Calculated properties

DFT (PBEsol) run on rhombohedral In₅Sn in No. 155, +2% isotropic strain within the (0001) plane (remark: doubtful: the k-mesh, or the interpolation on it, may be too coarse) finished: density of states within about 0.2 eV of the Fermi energy = 0.493 states/eV per atom
DFT (PBEsol) run on rhombohedral Cd₂SeTe in No. 160, -3% isotropic strain within the (0001) plane (remark: without LO-TO splitting) finished: maximum zone-center phonon frequency (no LO-TO splitting) = 182 cm⁻¹
DFT-LDA run on monoclinic PdNiSi₂ in No. 4, uniaxial strain ∥ [001]: -1.5% finished: density of states within about 0.2 eV of the Fermi energy = 0.319 states/eV per atom
DFT (PBEsol) run on Zn2SeTe in P-4m2, -0.5% biaxial strain in the (100) plane finished: c-axis lattice parameter = 5.805 Å, density ρ = 5.622 g/cm^3, average nearest-neighbor distance ⟨d_NN⟩ = 2.498 Å, minimum first-shell coordination distance d_min of Te = 2.593 Å, longest Te–neighbour distance in the first coordination sphere = 2.596 Å, (100) out-of-plane strain = 0.375 %
DFT (PBEsol) run on monoclinic HfVO₄ in No. 7, +0.75% isotropic strain within the (010) plane finished: average volume per atom = 10.5 Å^3/atom
MACE-MPA-0 (machine-learned potential) run on hexagonal PbGe₃ in No. 187 finished: stiffness matrix element C44 = 11.24 GPa, ν_H = 0.338, longitudinal wave velocity of the polycrystalline aggregate = 3.332 km/s, polycrystalline transverse sound velocity = 1.651 km/s, Θ_D (elastic) = 182.1 K
PBE+D3 run on CdZnS2 in P3m1 (remark: doubtful: it includes the strain energy of another functional's geometry) finished: formation enthalpy = -0.78 eV/atom
MACE-MPA-0 (machine-learned potential) run on TaSi5C6 in P3m1 (remark: without LO-TO splitting) finished: maximum zone-center phonon frequency (no LO-TO splitting) = 848 cm⁻¹
WC run on trigonal CoCuSn₂ in No. 164, -0.5% isotropic strain within the (11-20) plane finished: density of states within about 0.2 eV of the Fermi energy = 0.643 states/eV per atom, mean Fermi velocity ⟨v_F⟩ = 5.415 10⁵ m/s
DFT (PBE) run on monoclinic TiMo₂NiSi₄ in No. 6 finished: minimum first-shell coordination distance d_min of Ni = 2.324 Å, longest Ni–neighbour distance in the first coordination sphere = 2.549 Å
HSE06@PBE run on trigonal SnSi₇C₈ in No. 156, strained +2.25% in shear between [11-20] and [0001] finished: calculated VBM–CBM gap = 1.64 eV
r2SCAN meta-GGA run on rhombohedral InGaP₂ in No. 166 finished: density of states within about 0.2 eV of the Fermi energy = 0.509 states/eV per atom
DFT (PBE) run on Pt4Co2Ge3 in Amm2 finished: density ρ = 14.10 g/cm^3, average nearest-neighbor distance ⟨d_NN⟩ = 2.442 Å, lattice parameter a = 3.671 Å, lattice parameter b = 10.91 Å, c-axis lattice parameter = 6.563 Å, average Co-site bond length (4 nearest neighbors) = 2.418 Å
DFT (PBE) run on CdCl2, sheet, +0.8% biaxial strain in its plane finished: ionization potential (IP) = 8.18 eV
r2SCAN meta-GGA run on zinc aluminate spinel in No. 227 finished: isotropic shear modulus μ (Hill approximation) = 109.7 GPa, Hill Young's modulus E_H = 280.9 GPa, stiffness matrix element C11 = 306.0 GPa, stiffness matrix element C12 = 166.2 GPa, stiffness matrix element C44 = 148.5 GPa; vs measured: shear modulus 95.1 GPa (gahnite, Voigt-Reuss-Hill average, Brillouin scattering), Young's modulus 282 GPa (polycrystal), C11 295 GPa (spinel, single crystal, 298 K, Brillouin scattering), C12 163 GPa (spinel, single crystal, 298 K, Brillouin scattering), C44 139 GPa (spinel, single crystal, 298 K, Brillouin scattering)
DFT (PBEsol) run on tetragonal CaSrSn₂O₆ in No. 123, under an applied pressure of 8 GPa (remark: without LO-TO splitting) finished: maximum zone-center phonon frequency (no LO-TO splitting) = 871 cm⁻¹
DFT (PBE) run on ScCuOTe in Pmm2 (remark: doubtful: it includes the strain energy of another functional's geometry) finished: formation enthalpy = -1.37 eV/atom
r²SCAN+D3(BJ) run on orthorhombic InI (indium(I) iodide) in No. 63, +1.6% strain along the [010] axis, no transverse cell relaxation finished: harmonic average of the effective mass of holes over crystal directions = 0.287 m_0
DFT (PBEsol) run on CsSr2AsCl2 in P-6m2 finished: isotropic shear modulus μ (Hill approximation) = 13.10 GPa, Hill Young's modulus E_H = 33.67 GPa, stiffness matrix element C11 = 45.25 GPa, stiffness matrix element C12 = 21.67 GPa, stiffness matrix element C13 = 12.29 GPa
DFT (PBE) run on orthorhombic CaEuAl₈ in No. 65 finished: calculated VBM–CBM gap = 0.00 eV
SevenNet-0 (machine-learned potential) run on orthorhombic Mg₂ZnGe in No. 63 (remark: doubtful: it relaxed to a cell whose proportions differ from the given one's by over 8%; without LO-TO splitting) finished: maximum zone-center phonon frequency (no LO-TO splitting) = 231 cm⁻¹
DFT (PBEsol) run on rhombohedral Mn₂NiCuSb₂ in No. 160, uniaxial strain ∥ [0001]: +0.8% finished: density of states within about 0.2 eV of the Fermi energy = 0.391 states/eV per atom, spin polarization near E_F = -3.90 %, maximum local spin moment = 3.858 μ_B, strain energy = 0.402 meV/atom, axial stress under uniaxial loading (tensile positive) = 1.040 GPa
DFT (PBEsol) run on defect chalcopyrite mercury gallium selenide, -1% isotropic strain within the (001) plane finished: harmonic average of the effective mass of holes over crystal directions = 0.208 m_0, strain energy = 0.853 meV/atom, average in-plane stress (σ_xx + σ_yy)/2 (tensile > 0) = -0.455 GPa
DFT (PBEsol) run on monoclinic Zn₂SO in No. 8, strained +3% in shear between [001] and [100] finished: average nearest-neighbor distance ⟨d_NN⟩ = 2.063 Å, minimum first-shell coordination distance d_min of Zn = 1.960 Å, longest Zn–neighbour distance in the first coordination sphere = 2.027 Å
WC run on hexagonal RbCl (rubidium chloride) in No. 194 finished: average volume per atom = 43.6 Å^3/atom; vs measured: RbCl (Fm-3m): volume 35.63 Å³/atom (diffraction)
PBE+D3(BJ) run on CdI2-type hafnium diselenide finished: density ρ = 7.692 g/cm^3, average nearest-neighbor distance ⟨d_NN⟩ = 2.666 Å, lattice parameter a = 3.713 Å, c-axis lattice parameter = 6.083 Å, average Se-site bond length (3 nearest neighbors) = 2.666 Å; vs measured: density 7.46 g/cm³, a = 3.748, c = 6.159 Å (octahedral coordination)
r²SCAN+rVV10 run on trigonal W₂MoN₃ in No. 156, -2% isotropic strain within the (0001) plane finished: density of states within about 0.4 eV of the Fermi energy = 0.636 states/eV per atom
DFT (PBE) run on trigonal LaTiSbO₆ in No. 149 finished: lattice parameter a = 5.273 Å, c-axis lattice parameter = 5.209 Å, density ρ = 5.355 g/cm^3, average nearest-neighbor distance ⟨d_NN⟩ = 2.043 Å
optB88-vdW run on cubic Hf₃TiN₄ in No. 221, +3% isotropic strain within the (001) plane finished: density of states within about 0.2 eV of the Fermi energy = 0.411 states/eV per atom
rigid-ion Morse (force field) run on monoclinic Ba₄TiSnO₈ in No. 12 finished: lowest zone-center optical phonon frequency (negative if imaginary) = 90.74 cm⁻¹
DFT-LDA run on orthorhombic Ti₂N₂O in No. 36 finished: calculated VBM–CBM gap = 2.08 eV
PBEsol+D3 run on hexagonal CO₂ (carbon dioxide) in No. 180 finished: calculated lowest direct band-gap energy E_dir = 6.171 eV